## SrPd2As2 (I4/mmm)
PET-OMAD-S (machine-learned potential) results
V/N: 19 Å³/atom

## rhombohedral silver bismuth selenide (#166), -1.2% (112̄0) biaxial strain
PBEsol results
V/N: 24 Å³/atom
experimental value: unstrained AgBiSe2 (R-3m): volume 24.77 Å³/atom (diffraction)

## Cd₅S₄Se (#8)
r2SCAN results
V/N: 26 Å³/atom

## Sr2HgB2O6 (R-3m), -3% biaxial strain in the (0001) plane
PET-OMAD-S+D3(BJ) (machine-learned potential) results
V/N: 12 Å³/atom

## Ni₆ScAsP₃ (#187), -2.4% [0001] uniaxial strain
WC results
V/N: 12 Å³/atom

## MgZn2O3 (P3m1), +0.75% biaxial strain in the (0001) plane
PBE results
V/N: 12 Å³/atom

## Na₆CS (#47), P = 3 GPa
PBEsol results
V/N: 23 Å³/atom

## IrNiSi4 (R-3m)
PBEsol results
V/N: 14 Å³/atom

## Ge₂Sb₂Te₅ (GST) (#1), P1-ordered, unlike-pair fraction 44%
PBE results
V/N: 32 Å³/atom

## CuAu-ordered Ga₂SbAs, +1.5% (100) biaxial strain
r2SCAN results
V/N: 26 Å³/atom

## AuAg₃Mg₄ (#229), -0.75% (001) biaxial strain
EAM (force field) results
V/N: 20 Å³/atom

## HfFe2 (Fd-3m)
PBEsol results
V/N: 14 Å³/atom

## Pb5SSe2Te2 (R3m), +2.4% biaxial strain in the (0001) plane
PBEsol results
V/N: 30 Å³/atom

## Nb₂LiNaO₆ (#146)
MACE-MPA-0 (machine-learned potential) results
V/N: 13 Å³/atom

## NiPtGeSi (#6), +1.5% (001) biaxial strain
PBE results
V/N: 15 Å³/atom

## MgBrI (P3m1), +1.6% uniaxial strain along [11-20]
LDA results
V/N: 29 Å³/atom

## SnSi₃Ge₄ (#38)
LDA results
V/N: 23 Å³/atom

## GaIn₃P₃As (#160)
PBEsol results
V/N: 25 Å³/atom

## WTiN (#156)
SevenNet-0 (machine-learned potential) results
V/N: 12 Å³/atom

## WTiO4 (Cmmm), -2% biaxial strain in the (010) plane
PBE results
V/N: 11 Å³/atom

## Sn₂Na₆S₇ (#15), -1.5% (100) biaxial strain
PBE results
V/N: 26 Å³/atom
experimental value: unstrained Sn2Na6S7 (C2/c): volume 24.72 Å³/atom (diffraction)

## SnCs₂BrI₅ (#107)
PBEsol results
V/N: 42 Å³/atom

## Mo₃TiN₄ (#187), -0.8% [112̄0] uniaxial strain
PBEsol results
V/N: 10 Å³/atom

## Cr3Si (Pm-3n)
r2SCAN results
V/N: 11 Å³/atom
experimental value: volume 11.81 Å³/atom (diffraction)